* rhombohedral TiMo7 in R-3m, no. 166, neutral Ti-on-Mo antisite (site 2 of 3), supercell of 32 atoms: SG4 density of states N(E) averaged over approximately EF ± 0.4 eV 0.599 states/eV per atom
* TaRh in Pmma: PBEsol+SOC density of states N(E) averaged over approximately EF ± 0.4 eV 0.822 states/eV per atom
* orthorhombic MgGeN2 in Pna21, no. 33, substitutional Co on the Ge site, 1 out of 8: HSE06 calculated largest energy gap near the Fermi level 2.378 eV, calculated gap between the highest occupied and lowest unoccupied levels 2.378 eV, total magnetization of the cell 5 μ_B, largest local magnetic moment (spin contribution) 3.068 μ_B [experimental value: MgGeN2 (Pna21): band gap = 4.28 eV (film, optical transmittance)]
* MgZn3Hf4N8 in C2: HSE06 average distance from Zn to its 4 nearest neighbors 2.091 Å, average distance from Mg to its 4 nearest neighbors 2.099 Å
* CuAl2-type Ta2Ni in I4/mcm, Sn substituting for Ta, 1 in 16: HSE06 energy of substitution 0.3 eV
* monoclinic Fe2Pd8Sb (001) surface in C2/m, no. 12, 11.8 Å thick film: r2SCAN total magnetic moment per atom 0.8 μB per atom
* monoclinic Ba4Mg4SiGe3 in Pm, no. 6: r2SCAN cell volume per atom 28 Å^3/atom
* tetragonal Ca3In12Sn in P4/mmm, no. 123, substitutional Hg on the In site (site 1 of 5), 1 out of 24: r2SCAN cell parameter a 4.651 Å, c-axis length 19.22 Å, average of the 12 shortest interatomic distances from the doping site 3.310 Å, volume change per atom -0.276 %
* rhombohedral CdPbO3 (10-11) surface in R-3, no. 148, 9.3 Å thick film: HSE06 surface energy per unit area 1.1 J/m²
* Mg5IrPt4 in P4/mmm, neutral Mg-on-Pt antisite (next to 8 Mg and 6 Pt), 40-atom cell: r2SCAN density of states N(E) averaged over approximately EF ± 0.4 eV 0.335 states/eV per atom
* TiCu9 in C2/m: SG4 density of states N(E) averaged over approximately EF ± 0.4 eV 0.431 states/eV per atom
* In4PAsBiSb in Pm: r2SCAN elastic Debye temperature θD 209.3 K